Calculated properties

epsilon-HFeO2; PBEsol (remark: doubtful); atomic volume: 6.8 Å^3/atom [experiment: volume = 8.19 Å³/atom (diffraction)]
hexagonal ScAl3C3 in #187; r²SCAN; density: 2.858 g cm⁻³; average nearest-neighbor distance: 2.015 angstrom; unit cell dimension a: 3.425 angstrom; c-axis lattice parameter: 9.262 angstrom; mean first-shell distance at the Al site: 2.030 angstrom
trigonal ordered Si0.5Ge0.5 in #156, -1.5% biaxial strain in the (11-20) plane; Tersoff (force field); atomic volume: 20.8 Å^3/atom
tetragonal Sr2TiNbO6 in #123, +0.8% uniaxial strain along [001]; PBEsol; D(E) averaged from about 0.2 eV below to about 0.2 eV above EF: 0.192 states/eV per atom; E(ε) − E(0): 0.801 meV/atom; stress along the uniaxial loading direction (positive for tension): 2.518 GPa
orthorhombic ordered MoSe1.5Te0.5 in #25; LDA (remark: doubtful); effective mass of electrons: 0.74 m_0
Heusler LiAg2In; r²SCAN; atomic volume: 17.8 Å^3/atom [experiment: volume = 17.72 Å³/atom (diffraction)]
cubic CsKTe in #216, on the lattice of CsKSe; PBEsol; lowest zone-centre optic mode frequency (negative when imaginary): 99.45 cm⁻¹; ε∞ (isotropic average): 3.854
tetragonal zirconium(IV) oxide in #137, -1% biaxial strain in the (001) plane; PBEsol; atomic volume: 10.9 Å^3/atom [experiment: unstrained ZrO2 (P42/nmc): volume = 11.13 Å³/atom (diffraction)]
hexagonal ordered Si0.25Ge0.75 in #187, +2% uniaxial strain along [1-100]; GFN1-xTB (tight binding); lowest zone-centre optic mode frequency (negative when imaginary): 44.27 cm⁻¹
trigonal HgZnSeTe in #156; PBEsol; enthalpy of formation: -0.30 eV/atom
tetragonal scandium orthoaluminate in #140; MACE-MPA-0 (machine-learned potential); atomic volume: 9.6 Å^3/atom [experiment: ScAlO3 (Pnma): volume = 9.30 Å³/atom (diffraction)]
orthorhombic ordered Mg0.75Zn0.25O in #65; WC; Hill-averaged shear modulus GH: 111.9 GPa; VRH Young's modulus: 272.5 GPa; relative energy E_rel (reference: R-3m structure): -4.96 meV/atom